Simulation summary

LDA predicts that NbCoGe (11-20) (P63mc) (t_film = 8.0 Å) (remark: doubtful: it includes the strain energy of another functional's geometry) has an E_surf of 2.83 J m-2.
HSE06 gives A15 W3Si a density of electronic states g(E) within roughly 0.4 eV on either side of the Fermi level of 0.363 states/eV per atom.
SOGGA predicts that the (001) surface of Rh4Co (C2/m) (11.2 Å film) (remark: doubtful: it includes the strain energy of another functional's geometry) has an E_surf of 2.91 J m-2.
HSE06 gives MgCN2 (R-3m) an electron effective mass of 0.86 m_0.
PET-OMAD-S (machine-learned potential) gives TiW8 (1 0 0) (I4/mmm) (t_film = 9.5 Å) an E_surf of 4.29 J m-2.
HSE06 predicts that CaSb7Te6 (R3m) (dopants on mutually distant sites) has a calculated E_LUMO − E_HOMO of 0.025 eV.
r2SCAN+rVV10 gives a neutral O vacancy in MnGa2O4 (I-4) (35-atom cell, from the pure elements) a defect formation enthalpy ΔH_f of 4.22 eV.
HISS gives K4InBr5 (I4/m) an electron effective mass of 0.51 m_0.
r2SCAN predicts that calcium at the copper position (Ca_Cu) in stannite Cu2CdSnS4 (1/8 substitution) has a cell parameter a of 5.648 Å, a lattice parameter c of 11.12 Å, an avg. dopant–NN distance (4 neighbors) of 2.664 Å and a volume change per atom of 4.583 %.
r2SCAN gives LaYCu4Si4 (Cmmm) a density of electronic states g(E) within roughly 0.4 eV on either side of the Fermi level of 0.239 states/eV per atom, a G_Hill of 77.15 GPa, an E_Hill of 190.2 GPa, a ΔE_mix vs. I4/mmm YCu2Si2 and I4/mmm LaCu2Si2 of 10.68 meV/atom, a VRH Poisson's ratio of 0.233 and an isotropic aggregate V_P of 6.051 km/s.
r2SCAN gives iron at the tungsten position (Fe_W) in hP12-WB2 (1/16 substitution) a cell parameter a of 3.007 Å, a lattice parameter c of 13.93 Å, an avg. dopant–NN distance (10 neighbors) of 2.331 Å and a volume change per atom of -0.473 %.
PBEsol+DMFT gives Fe2Co3Ge (10-10) (P-3m1) (t_film = 13.8 Å) a maximum long-time d-shell magnetic moment in the paramagnetic phase of 2.648 Bohr magnetons and a maximum equal-time d-shell moment of 2.810 Bohr magnetons.
PBEsol predicts that Nb4InC2Se (11-20) (P-6m2) (t_film = 4.8 Å) has a density of electronic states g(E) within roughly 0.2 eV on either side of the Fermi level of 0.644 states/eV per atom.
vdW-DF3-opt2 predicts that the (11-20) surface of CdGaSbSe (R3m) (19.4 Å film) has a conduction band minimum below the vacuum level of 4.53 eV.
r2SCAN predicts that a sheet of HfNbS2Te2 (P2/m) (1 layer) (remark: doubtful: it includes the strain energy of another functional's geometry) has an enthalpy of formation of -1.08 eV per atom.
HSE06 predicts that potassium at the cesium position (K_Cs) in Cs2Co3S4 (C2/m) (1/8 substitution) has a cell parameter a of 12.81 Å, a unit cell dimension b of 13.97 Å, a lattice parameter c of 5.817 Å, an avg. dopant–NN distance (18 neighbors) of 3.850 Å and a volume change per atom of -1.085 %.
LDA gives Hf2CrMn3 (R-3m) a magnetization M of 0.23 μB/atom.
HSE06 predicts that Bi2Ge3O9 (P63/m) has a calculated widest band gap in the vicinity of the Fermi level of 4.528 eV and a calculated E_LUMO − E_HOMO of 4.528 eV.
HISS gives the (11-20) surface of LaZrNi2Ge2 (P-3m1) (4.2 Å film) a work function Φ of 3.65 eV.
r2SCAN+D3(BJ)+SOC predicts that bromine at the nitrogen position (Br_N) (3-fold site) in h-W2N3 (1/24 substitution) has a density of electronic states g(E) within roughly 0.4 eV on either side of the Fermi level of 0.306 states/eV per atom.
r2SCAN predicts that BaUTe4 (C2/m) has a magnetization M of 0.44 μB/atom.
r2SCAN gives a neutral silver-on-antimony antisite defect (Ag_Sb) in Ag2SnSbTe4 (P2/m) (supercell of 32 atoms) a density of electronic states g(E) within roughly 0.4 eV on either side of the Fermi level of 0.355 states/eV per atom.
LDA gives the (100) surface of CaAg2GaS4 (I-42m) (13.6 Å film) a work function Φ of 6.30 eV.
GW (G0W0@r2SCAN) gives the (11-20) surface of ZrHgS2 (R-3m) (7.2 Å film) a calculated energy gap of 2.91 eV.
HISS predicts that yttrium at the magnesium position (Y_Mg) in wurtzite-derived Mg2PN3 (1/16 substitution) has a calculated widest band gap in the vicinity of the Fermi level of 4.211 eV, a calculated E_LUMO − E_HOMO of 1.196 eV and a total spin magnetic moment of the cell of 1 Bohr magnetons. In the lab, undoped Mg2PN3 (Cmc21) shows a band gap of 5.0 eV (powder, diffuse reflectance).
r2SCAN+SOC gives Pb substituting for Ga in ScIrGa (Pnma) (1 in 8) (remark: doubtful: it includes the strain energy of another functional's geometry) a substitution energy E_sub of 1.58 eV.
PET-OMat-S+D3(BJ) (machine-learned potential) gives In2Ga4As3Sb3 (10-10) (P31m) (t_film = 19.1 Å) an E_surf of 0.61 J m-2.
TM gives Sc2PdSi2 (P4/mbm) a density of electronic states g(E) within roughly 0.2 eV on either side of the Fermi level of 0.544 states/eV per atom.
PET-OMat-S (machine-learned potential) gives MgPb3S2SeTe (I4mm) a maximum zone-centre vibrational frequency of the computational cell of 304.4 1/cm.
OFR2 gives a neutral vacant ruthenium site (Va_Ru) in MgRuFeP2 (I-4m2) (supercell of 25 atoms) a density of electronic states g(E) within roughly 0.4 eV on either side of the Fermi level of 0.566 states/eV per atom.
r2SCAN+rVV10 gives HFeO2 (P1) a cell parameter a of 3.080 Å, a unit cell dimension b of 3.815 Å and a lattice parameter c of 6.383 Å.
LDA gives the (100) surface of Mn3Ni (I4/mmm) (8.7 Å film) (remark: doubtful) a density of electronic states g(E) within roughly 0.2 eV on either side of the Fermi level of 1.252 states/eV per atom, a degree of spin polarisation around E_F of -10.31 % and a largest on-site spin moment of 2.417 Bohr magnetons.